Na4Si2Te5 (P-1) by r2SCAN+rVV10 → calculated minimum direct band gap 2.02 eV, calculated Eg^SOC 1.98 eV
CuLaBaS3 (Pnma) by hybrid DFT (HSE06) → calculated minimum direct band gap 1.91 eV, calculated Eg^SOC 1.89 eV
(NH4)4(CO3)(HCO3)2·H2O (Fmm2) by r2SCAN+rVV10 → calculated minimum direct band gap 5.31 eV
CsHF (I4/mmm) by r2SCAN+rVV10 → calculated minimum direct band gap 6.07 eV
C12H17NO4 (C2/c) by hybrid DFT (HSE06) → calculated minimum direct band gap 4.88 eV, calculated Eg^SOC 4.87 eV
Ca2ZrSe4 (Pbam) by hybrid DFT (HSE06) → calculated minimum direct band gap 1.56 eV, calculated Eg^SOC 1.49 eV
Mo2LaSrO8 (I-4) by hybrid DFT (HSE06) → calculated minimum direct band gap 1.57 eV
MgPtNpO6 (P-31c) by hybrid DFT (HSE06) → calculated minimum direct band gap 3.26 eV
Li2MnSiO7C (P2_1/m) by hybrid DFT (HSE06) → calculated minimum direct band gap 3.55 eV
SnSe (tin monoselenide) (I4/m) by hybrid DFT (HSE06) → calculated minimum direct band gap 1.71 eV, calculated Eg^SOC 1.29 eV, calculated smallest same-k valence-to-conduction gap with SOC 1.57 eV; vs lab value: SnSe (orthorhombic (GeS-type, Pnma)): smallest direct gap = 1.07 eV (single crystal, 20 K, photoreflectance); SnSe (phase not stated): band gap = 0.9 eV (indirect, bulk)
SnPbAg2F8 (P2/m) by DFT (r2SCAN) → calculated minimum direct band gap 2.42 eV, calculated Eg^SOC 2.18 eV
CH3NH3SnCl3 (Pm) by hybrid DFT (HSE06) → calculated minimum direct band gap 2.78 eV, calculated Eg^SOC 2.58 eV, calculated smallest same-k valence-to-conduction gap with SOC 2.61 eV
YNaSi2O6 (C2/c) by hybrid DFT (HSE06) → calculated minimum direct band gap 6.75 eV, calculated Eg^SOC 6.75 eV
C18H13Br2Cl (C2) by hybrid DFT (HSE06) → calculated minimum direct band gap 3.83 eV, calculated Eg^SOC 3.63 eV
Pb2YSbO6 (Fm-3m) by DFT (r2SCAN) → calculated minimum direct band gap 2.92 eV, calculated Eg^SOC 2.55 eV
Ca2O3H2 (P-3m1) by hybrid DFT (HSE06) → calculated minimum direct band gap 5.66 eV, calculated Eg^SOC 5.65 eV